Q: What does PBEsol give for S substituting for N (site 4 of 4) in Ge3Si3N8 (Imm2) (1 in 16) (remark: doubtful: it includes the strain energy of another functional's geometry)?
A: The substitution energy is 3.66 eV.

Task: estimate the PBE result for the (100) surface of VWSi4 (C2/m) (film thickness 15.7 Å).
Answer: density of states within about 0.2 eV of the Fermi energy 0.577 states/eV per atom

Task: estimate the r2SCAN result for the (10-11) surface of hexagonal GeO2 (film thickness 10.5 Å).
Answer: ionization potential (IP) 7.95 eV

Task: estimate the HSE06 result for the (100) surface of RuSeTe (Pmn21) (9.9 Å film) (remark: doubtful: the step to a band edge, which was taken from another method's bands, may not hold here).
Answer: calculated minimum direct energy gap 0.894 eV

Task: estimate the PW91 result for the (110) surface of Ti2CN (P4/mmm) (film thickness 10.7 Å) (remark: doubtful: it includes the strain energy of another functional's geometry).
Answer: E_surf 1.50 J/m2

Q: What does MACE-MPA-0 (machine-learned potential) give for YSc2Al3N6 (Cm)?
A: The highest zone-center phonon frequency of the computed cell is 698.2 1/cm.

Q: What does CHGNet 0.3.0+D3(BJ) (machine-learned potential) give for an isolated sheet of 1T-HfSe2 (P-3m1) (layer number N = 1)?
A: The cleavage energy E_cl is 0.44 J/m2.

Q: What does r2SCAN give for monoclinic NaOH?
A: The calculated minimum direct energy gap is 3.715 eV.

Task: estimate the LDA result for an isolated sheet of ordered HfSnTe0.5S1.5Se2 (remark: doubtful: it includes the strain energy of another functional's geometry).
Answer: E_mix (reference: HfSnS2Se2 and HfSnTe2Se2 sheets of the same type) 5.568 meV/atom

Task: estimate the LDA result for the (110) surface of full-Heusler MnNi2Al (film thickness 4.0 Å).
Answer: density of states within about 0.2 eV of the Fermi energy 0.717 states/eV per atom, spin polarization around the Fermi energy -9.27 % and highest spin moment of any atom 3.731 Bohr magnetons

Q: What does r2SCAN give for the (001) surface of MnS2 (Pa-3) (film thickness 5.4 Å)?
A: The net spin moment is 1.00 μB per atom.

Experiment gives TaS2 (P63/mmc) a work function of 5.6 eV.
Task: estimate the r2SCAN result for an isolated sheet of 3R-TaS2 (layer number N = 1).
Answer: E_vac − E_F 6.03 eV